Simulation summary

Al₂At₃ [I4₁/amd, tetragonal] was studied in DFT (PBEsol) (remark: without LO-TO splitting), where its maximum zone-center phonon frequency (no LO-TO splitting) equals 141 cm-1.
YTi₂N₃ [I4/mmm, tetragonal] (external pressure of 1.5 GPa) was studied in DFT (r2SCAN) (remark: without LO-TO splitting), where its maximum zone-center phonon frequency (no LO-TO splitting) equals 612 cm-1.
L12 TiNi3 [Pm-3m] was studied in GAM (remark: without LO-TO splitting), where its maximum zone-center phonon frequency (no LO-TO splitting) equals 288 cm-1.
Within PET-OMat-S (machine-learned potential), B₇AlN₄P₄ [P3m1, trigonal] (remark: without LO-TO splitting) is found to have a maximum zone-center phonon frequency (no LO-TO splitting) of 1073 cm-1.
Within DFT (r2SCAN), GaAlN2 [R3m] (-1% biaxial strain in the (10-10) plane) (remark: without LO-TO splitting) is found to have a maximum zone-center phonon frequency (no LO-TO splitting) of 817 cm-1.
MoFe3Si2 [P4/mmm] (+1.6% uniaxial strain along [001]) was studied in DFT (PBEsol) (remark: without LO-TO splitting), where its maximum zone-center phonon frequency (no LO-TO splitting) equals 424 cm-1.
MgHgBeS₃ [Imm2, orthorhombic] (biaxially strained by -1.5% in the (001) plane) was studied in DFT (PBEsol) (remark: without LO-TO splitting), where its maximum zone-center phonon frequency (no LO-TO splitting) equals 540 cm-1.
LiCaAs [P4/nmm, tetragonal] was studied in DFT (PBEsol) (remark: without LO-TO splitting), where its maximum zone-center phonon frequency (no LO-TO splitting) equals 363 cm-1.
Within r2SCAN+rVV10, mitrofanovite Pt₃Te₄ (remark: without LO-TO splitting) is found to have a maximum zone-center phonon frequency (no LO-TO splitting) of 161 cm-1. As measured, Pt3Te4 (R-3m) has a highest zone-centre phonon of 187.2 cm⁻¹ (film, Raman).
D03 Fe3Ga [Fm-3m] (+6.75% shear strain between [001] and [110]) was studied in hybrid DFT (HSE06) (remark: doubtful: the cells may be in different spin or electronic states, so their differences needn't come from the stated change; without LO-TO splitting), where its maximum zone-center phonon frequency (no LO-TO splitting) equals 280 cm-1.
Ti₂BTe [R-3m, rhombohedral] was studied in DFT (r2SCAN) (remark: without LO-TO splitting), where its maximum zone-center phonon frequency (no LO-TO splitting) equals 533 cm-1.
Within DFT (PBEsol), MgTa2O6 [P42/mnm] (-0.8% uniaxial strain along [110]) (remark: without LO-TO splitting) is found to have a maximum zone-center phonon frequency (no LO-TO splitting) of 882 cm-1.
WMo8 [I4/mmm] (+2.4% biaxial strain in the (100) plane) was studied in PET-MAD-S 1.6 (machine-learned potential) (remark: without LO-TO splitting), where its maximum zone-center phonon frequency (no LO-TO splitting) equals 239 cm-1.
SrCu₂Te₂ [I4/mmm, tetragonal] ([100] axis strained uniaxially by -1.2%) was studied in BLYP (remark: without LO-TO splitting), where its maximum zone-center phonon frequency (no LO-TO splitting) equals 124 cm-1.
Within DFT (PBEsol), LaAgGa₆ [P4/mmm, tetragonal] (remark: without LO-TO splitting) is found to have a maximum zone-center phonon frequency (no LO-TO splitting) of 253 cm-1.
Within DFT (r2SCAN), beta-magnesium pyrovanadate (under biaxial strain of -3% in the (010) plane, other dimensions fixed) (remark: without LO-TO splitting) is found to have a maximum zone-center phonon frequency (no LO-TO splitting) of 1052 cm-1.